First-principles data

1. CoO2Pd delafossite: r²SCAN+rVV10 cell volume per atom 10.1 Å³ per atom
2. CMo2 [P-3m1, #164], biaxial ε∥ = +1.5%, (10-10) plane: WC cell volume per atom 12.6 Å³ per atom
3. AsGa3Sb2 [P3m1, #156], at 6 GPa: MACE-MPA-0 (machine-learned potential) cell volume per atom 25.3 Å³ per atom
4. P4Sr3Zn2 [C2/m, #12]: DFT (r2SCAN) cell volume per atom 22.9 Å³ per atom
5. CeMgSn [I4/mmm, #139], biaxial ε∥ = +2%, (100) plane: hybrid DFT (HSE06) cell volume per atom 28.8 Å³ per atom
6. ordered Zn0.5Hg0.5Se [P3m1, #156]: SevenNet-l3i5 (machine-learned potential) cell volume per atom 27.2 Å³ per atom
7. 3R-S2Ta, biaxial ε∥ = -1%, (0001) plane: r²SCAN+D3(BJ) cell volume per atom 19.1 Å³ per atom; vs experiment: unstrained S2Ta (Fmm2): volume = 35.06 Å³/atom (diffraction)
8. Ti2SiSb3 [P-4m2]: MS2 cell volume per atom 19.4 Å³ per atom
9. FeNi5 [P-62m]: DFT-PBEsol cell volume per atom 10.5 Å³ per atom
10. B2MoW2 [P4/mbm, #127]: LAK cell volume per atom 11.6 Å³ per atom
11. WAlO4 [Cmmm], -1.5% uniaxial strain along [001]: PET-OMat-S (machine-learned potential) (remark: doubtful: it relaxed to a cell whose proportions differ from the given one's by over 8%) cell volume per atom 10.5 Å³ per atom; vs experiment: unstrained WAlO4 (C2/m): volume = 9.78 Å³/atom (diffraction)
12. Cu2S2SiTe2Zn [C2, #5]: hybrid DFT (HSE06) cell volume per atom 22.2 Å³ per atom
13. As2Se3 [P-3m1, #164], biaxial ε∥ = +1.6%, (0001) plane: rVV10 cell volume per atom 25.1 Å³ per atom; vs experiment: unstrained As2Se3 (P21/c): volume = 25.93 Å³/atom (diffraction)
14. N2Ru [Pnnm, #58], at 3 GPa: DFT (r2SCAN) cell volume per atom 8.9 Å³ per atom
15. B2 CuPd, at 8 GPa: MEAM (force field) cell volume per atom 12.2 Å³ per atom; vs experiment: CuPd (Pm-3m) at ambient pressure: volume = 13.34 Å³/atom (diffraction)
16. GeHfO4 [Cmmm, #65], biaxial ε∥ = +3%, (001) plane: WC cell volume per atom 11.6 Å³ per atom; vs experiment: unstrained GeHfO4 (I41/a): volume = 10.34 Å³/atom (diffraction)
17. AgF6GaSn [P312, #149], biaxial ε∥ = -3%, (11-20) plane: DFT (r2SCAN) cell volume per atom 15.0 Å³ per atom
18. Ge2NbSi4Ta2 [C222, #21]: OFR2 cell volume per atom 14.9 Å³ per atom
19. BaGa2GeMn [P4/mmm, #123]: MACE-MPA-0 (machine-learned potential) cell volume per atom 22.4 Å³ per atom
20. CaAl2P2 [R-3m]: DFT (LDA) cell volume per atom 20.5 Å³ per atom
21. Ge3LaNi [I4mm, #107]: MACE-MPA-0 (machine-learned potential) cell volume per atom 19.2 Å³ per atom
22. B19 IrW, biaxial ε∥ = +1.5%, (100) plane: optB88-vdW cell volume per atom 15.5 Å³ per atom; vs experiment: unstrained IrW (Pmma): volume = 14.78 Å³/atom (diffraction)
23. WAu [Cmme]: DFT-PBEsol cell volume per atom 16.3 Å³ per atom
24. B4TiY [P6/mmm, #191]: hybrid DFT (HSE06) cell volume per atom 10.0 Å³ per atom